Computed values

chalcopyrite CdGeP2 (I-42d) was studied in HSE, where its calculated VBM–CBM gap equals 1.67 eV. In the lab, it shows a band gap of 1.7 eV (single crystal, absorption edge and electroreflectance).
Within r2SCAN+D3(BJ), InBr2 (C2/m) is found to have a cell volume per atom of 35.4 Å³ per atom.
Within HSE12, MgSc3O (#221) is found to have a D(E) averaged from about 0.2 eV below to about 0.2 eV above E_F of 0.396 states/eV per atom, a G_Hill of 72.93 GPa, an E_Hill of 173.4 GPa, an elastic modulus C11 of 166.8 GPa, an elastic modulus C12 of 55.88 GPa and an elastic modulus C44 of 87.59 GPa.
CsRbK2ZnP2 (#160) was studied in PET-OMat-S (machine-learned potential), where its G_Hill equals 6.12 GPa, its E_Hill equals 16.12 GPa, its elastic modulus C11 equals 25.77 GPa, its elastic modulus C12 equals 8.75 GPa, its elastic modulus C13 equals 8.46 GPa and its elastic modulus C33 equals 29.15 GPa.
CuPt (#51) was studied in HSE, where its D(E) averaged from about 0.4 eV below to about 0.4 eV above E_F equals 0.451 states/eV per atom and its maximum phonon frequency at Γ (simulation cell) equals 225.9 cm^-1.
Within GGA-PBEsol, ordered PtSn0.5Si0.5S (#4) is found to have a hole effective mass (harmonic mean over directions) of 0.360 m_0, a G_Hill of 72.61 GPa, an E_Hill of 186.8 GPa, a maximum phonon frequency at Γ (simulation cell) of 377.7 cm^-1, a mixing enthalpy with respect to Pca21 PtSiS and Pca21 PtSnS of 44.73 meV atom⁻¹ and a Poisson's ratio (Hill) of 0.286.
Within RPA@r2SCAN, Sn2WS5Se (P3m1) is found to have a ΔE_f of -0.50 eV/atom.
K2PbI4 (C2/m) was studied in PET-OMat-S (machine-learned potential), where its ΔE_f equals -1.23 eV/atom.
Co2NbSi2 (#139) ((100)-plane biaxial strain: +0.8%) was studied in r²SCAN, where its c equals 9.781 Å, its density ρ equals 6.986 g/cm^3, its average nearest-neighbour interatomic distance equals 2.324 Å, its minimum first-shell coordination distance d_min of Si equals 2.204 Å, its maximum distance from Si to its first-shell neighbors equals 2.333 Å and its perpendicular strain ε_⊥ along the (100) normal equals -0.637 %.
Ba2AuP (#166) was studied in PET-MAD-S 1.6+D3(BJ) (machine-learned potential), where its ΔE_f equals -1.04 eV/atom.
Hg5SSe4 (I-4) was studied in GGA-PBEsol, where its elastic modulus C44 equals 22.48 GPa, its Poisson's ratio (Hill) equals 0.374, its v_L (polycrystal) equals 3.016 km s⁻¹, its transverse wave speed c_T in a polycrystalline solid equals 1.354 km s⁻¹ and its elastic-constant Debye temperature T_D equals 149.6 K.
Rh2NiAl3 (#123) was studied in HSE, where its D(E) averaged from about 0.2 eV below to about 0.2 eV above E_F equals 0.255 states/eV per atom.
Within LDA, MgY2HfO6 (#148) (lattice fixed to that of MgLa2HfO6) is found to have a calculated lowest direct bandgap of 4.147 eV.
Within LDA, Pt8AgAu (#10) is found to have a D(E) averaged from about 0.2 eV below to about 0.2 eV above E_F of 1.421 states/eV per atom.
CaIn2PbBr6 (#146) was studied in GGA-PBEsol, where its elastic modulus C13 equals 17.15 GPa, its elastic modulus C33 equals 19.48 GPa, its elastic modulus C44 equals 7.38 GPa, its Poisson's ratio (Hill) equals 0.390, its v_L (polycrystal) equals 2.448 km s⁻¹ and its transverse wave speed c_T in a polycrystalline solid equals 1.041 km s⁻¹.
defect chalcopyrite MnGa2Se4 was studied in B3LYP, where its maximum spin magnetic moment on a single atom equals 4.522 μ_B. As measured, it has an ordered moment of 4.8 μB (for Mn, neutron powder diffraction at 4.2 and 3 K).
La3MnSb (P4mm) was studied in MACE-MPA-0 (machine-learned potential) (remark: without LO-TO splitting), where its ω_max(Γ) equals 88 cm^-1.
Within PET-MAD-S 1.6 (machine-learned potential), Re3Si4 (I4/mmm) (at 4 GPa) is found to have a cell volume per atom of 12.8 Å³ per atom.
Within DD-r2SCANH, AgInGeSe4 (I-4) (+1% uniaxial strain along [001]) is found to have a calculated lowest direct bandgap of 2.123 eV.
Within r2SCAN+SOC, BiMoN3 (#63) is found to have a calculated lowest direct bandgap of 1.209 eV.
Mo2Co (I4/mcm) was studied in GGA-PBEsol, where its D(E) averaged from about 0.2 eV below to about 0.2 eV above E_F equals 1.032 states/eV per atom, its G_Hill equals 120.1 GPa, its E_Hill equals 316.0 GPa, its elastic modulus C11 equals 429.6 GPa, its elastic modulus C12 equals 228.1 GPa and its elastic modulus C13 equals 195.0 GPa.
Ag2CdPbO4 (#121) was studied in LDA, where its cell volume per atom equals 16.3 Å³ per atom.
Mg2Sb3As (C2) was studied in r²SCAN, where its ΔE_f equals -0.29 eV/atom.
Within HISS, ordered In0.75Al0.25P0.25As0.75 (#160) is found to have a calculated lowest direct bandgap of 1.533 eV.
ZnSnSb2 (I-42d) (+2.4% biaxial strain in the (001) plane) was studied in AM05, where its cell volume per atom equals 32.1 Å³ per atom.
CsSnSbBr6 (P312) was studied in r²SCAN, where its cell volume per atom equals 43.7 Å³ per atom.
Within r2SCAN+SOC, Nb4Mo3Pt (#47) is found to have a calculated VBM–CBM gap of 0.00 eV.
Cu3VS4 (#215) was studied in GGA-PBEsol, where its D(E) averaged from about 0.2 eV below to about 0.2 eV above E_F equals 0.215 states/eV per atom, its G_Hill equals 18.69 GPa, its E_Hill equals 52.65 GPa, its elastic modulus C11 equals 115.8 GPa, its elastic modulus C12 equals 85.69 GPa and its elastic modulus C44 equals 21.60 GPa.
Within optPBE-vdW, delta-Pd2Al3 (#164) is found to have a D(E) averaged from about 0.2 eV below to about 0.2 eV above E_F of 0.244 states/eV per atom.
Within r²SCAN, Al6P2AsSb3 (#156) ((11-20)-plane biaxial strain: -1.5%) (remark: without LO-TO splitting) is found to have an ω_max(Γ) of 451 cm^-1.
ordered Hg0.4Zn0.6S0.4Te0.6 (#160) ((10-10)-plane biaxial strain: +1%) was studied in r²SCAN, where its perpendicular strain ε_⊥ along the (10-10) normal equals -0.984 %.
Within GGA-PBEsol, PdAuSn (#216) is found to have a D(E) averaged from about 0.2 eV below to about 0.2 eV above E_F of 0.470 states/eV per atom, a mean Fermi speed of 9.371 10⁵ m/s, a directionally averaged bare plasma frequency of 7.370 eV and a directionally averaged resistivity–mean free path product of 8.603 10⁻¹⁶ Ω m².